formula  symmetry  system  functional  remark  result  observed
ScCu₄Zn  #216  -  OFR2  -  energy of formation -0.23 eV/atom  -
Mg₃Hg₂ZnSe₆  #156  -  PET-MAD-S 1.6 (machine-learned potential)  -  energy of formation -0.95 eV/atom  -
tetradymite (Bi₂Te₂S)  #166  sheared by +1.2% between the [112̄0] and [0001] axes  rev-vdW-DF2  without LO-TO splitting  top optical phonon 191 cm-1  -
InGa₃PBi₃  #25  -  PET-OMat-S (machine-learned potential)  -  lowest optical phonon at the zone centre (negative if imaginary) 21.26 cm⁻¹  -
AgAuO2  Pmmm  -  hybrid DFT (HSE06)  doubtful: it includes the strain energy of another functional's geometry  energy of formation 0.03 eV/atom  -
BeCd₄Se₅  #160  -  PET-MAD-S 1.6 (machine-learned potential)  -  volume 26.5 Å³/atom  -
H₂AlCoO₄  #8  -  rVV10  -  shear modulus (Hill average) 70.67 GPa; Young's modulus (Hill average) 175.1 GPa; highest zone-centre vibration of the computed cell 3142 cm⁻¹; energy of mixing from HCoO2 and HAlO2 in the Cmc21 structure 2.526 meV/atom; Poisson's ratio (Hill average) 0.239  -
ZrNiSi  Imma  -  DFT (PBEsol)  -  energy of formation -0.81 eV/atom  -
Cd₅ZnSe₄Te₂  #156  -  DFT (PBEsol)  -  elastic constant C44 12.72 GPa; Poisson's ratio (Hill average) 0.362; longitudinal speed of sound in a polycrystal 3.442 km/s; transverse speed of sound in a polycrystal 1.600 km/s; elastic Debye temperature 174.5 K  -
Sc2HfN  Immm  +2.4% biaxial strain in the (001) plane  DFT (r2SCAN)  without LO-TO splitting  top optical phonon 488 cm-1  -
ZrAuCu₄  #216  (111)-plane biaxial strain: +0.8%  DFT (r2SCAN)  -  lowest optical phonon at the zone centre (negative if imaginary) 102.0 cm⁻¹  -
θ-Al₂O₃  -  -  hybrid DFT (HSE06)  -  theoretical smallest direct gap 6.878 eV  Al2O3 (α (corundum), R-3c): band gap = 9.0 eV (approximate value)
ordered Hg₀.₂₅Mg₀.₇₅Se₀.₇₅Te₀.₂₅  #156  (112̄0)-plane biaxial strain: +1.2%  hybrid DFT (HSE06)  without LO-TO splitting  top optical phonon 291 cm-1  -
Ta₆C₃N  #146  -  DFT (r2SCAN)  -  energy of formation -0.79 eV/atom  -
Ba₂ScAsO₆  #225  -  SevenNet-0 (machine-learned potential)  -  energy of formation -2.59 eV/atom  -
C15 NbCr2  Fd-3m  -  r2SCAN+rVV10  -  volume 13.7 Å³/atom  volume = 14.13 Å³/atom (diffraction)